Calculated properties

Experiment gives ZrO2 (Pca21) a volume of 11.28 Å³/atom (diffraction). When zirconium dioxide (Pca2₁) is calculated with r2SCAN+rVV10, the volume is 11.3 Å³/atom.